{"formula": "wurtzite boron phosphide", "case": "+2.25% biaxial (11-20) strain at constant perpendicular cell length", "xc": "LDA", "remark": "without LO-TO splitting", "ω_max(Γ) [cm^-1]": 792, "experiment": "unstrained BP (zinc blende, F-43m): highest zone-centre phonon = 794 cm⁻¹ (300 K, Raman scattering)"}
{"formula": "InGaTe2", "sg": "I4/mcm", "xc": "MACE-MPA-0 (machine-learned potential)", "remark": "without LO-TO splitting", "ω_max(Γ) [cm^-1]": 209}
{"formula": "Nb3Ta4Mo", "sg": "P4/mmm", "xc": "PBEsol", "remark": "without LO-TO splitting", "ω_max(Γ) [cm^-1]": 221}
{"formula": "Ba2AlTaO6", "sg": "Fm-3m", "xc": "PBEsol", "remark": "without LO-TO splitting", "ω_max(Γ) [cm^-1]": 782}
{"formula": "SrCaNBr", "sg": "R3m", "xc": "PET-MAD-S 1.6 (machine-learned potential)", "remark": "without LO-TO splitting", "ω_max(Γ) [cm^-1]": 386}
{"formula": "rhombohedral perovskite lanthanum gallate", "case": "ε = +3.6% along [1-100], all other strain components zero", "xc": "r²SCAN", "remark": "without LO-TO splitting", "ω_max(Γ) [cm^-1]": 672}
{"formula": "LaInF6", "sg": "Fm-3m", "xc": "WC", "remark": "without LO-TO splitting", "ω_max(Γ) [cm^-1]": 578}
{"formula": "SiSn", "sg": "Pnnm", "xc": "PET-OMAD-S (machine-learned potential)", "remark": "without LO-TO splitting", "ω_max(Γ) [cm^-1]": 438}